DFT results

ZnAl₂Se₄ in Ama2, no. 40 was studied in PET-OMAD-S (machine-learned potential), where its volume per atom equals 23.6 A^3/atom. When ZnAl2Se4 (I-4) is measured, the volume is 23.58 Å³/atom (diffraction).
Within rigid-ion Morse (force field), cubic BaZrO3 in Pm-3m (-1.2% uniaxial strain along [001]) is found to have a strain energy of 2.417 meV/atom and a uniaxial stress (tension positive) of -4.463 GPa.
Within DFT-LDA, In₂GaAlO₆ in Cm, no. 8 ((001) plane strained biaxially by +3%) is found to have a strain energy of 14.11 meV/atom and a half-trace of the in-plane stress tensor (compression negative) of 6.630 GPa.
Within rev-vdW-DF2, InScAsCl in R3m, no. 160 (at a pressure of 2 GPa) is found to have a (V − V_0)/V_0 of -6.969 %.
Within HSE06 hybrid DFT, orthorhombic CrVO₄ in Cmcm, no. 63 (remark: not the ground state) is found to have a calculated electronic band gap of 3.16 eV. When CrVO4 (Cmcm) is measured, the band gap is 2.62 eV (orthorhombic CrVO4-type (phase III), powder, 300 K, optical absorption).
ordered In₀.₅Ga₀.₅P in P3m1, no. 156 ((0001) plane strained biaxially by +4.5%) was studied in WC, where its calculated E_g^dir equals 0.182 eV. Experiment gives unstrained In0.5Ga0.5P (alloy, F-43m) a band gap of 1.9 eV (298 K, direct, disordered, lattice-matched to GaAs, spectroscopic ellipsometry).
Mg4STe3 in P-4m2 (+0.75% biaxial strain in the (001) plane) was studied in HSE06@PBE, where its calculated E_g^dir equals 2.876 eV.
Within r2SCAN meta-GGA, ordered Mg₀.₄Cd₀.₆Te in R3m, no. 160 ([0001] axis strained uniaxially by -2%) is found to have a mean transverse strain ε_trans of 0.575 %.